Computed values

1. Ba3Sc2S6 (space group I4/mmm): HSE06 hybrid DFT calculated band gap 1.98 eV
2. Ga2Se2Te (space group Immm): DFT (PBEsol) calculated band gap 0.00 eV
3. Ga4AlN4As (space group I-4m2), at 10 GPa: HSE06 hybrid DFT calculated band gap 0.00 eV
4. epsilon-In2S3: DD-RSH-CAM calculated band gap 1.55 eV [observed: In2S3 (beta, tetragonal, I41/amd): band gap = 2.0 eV (single crystal, optical absorption)]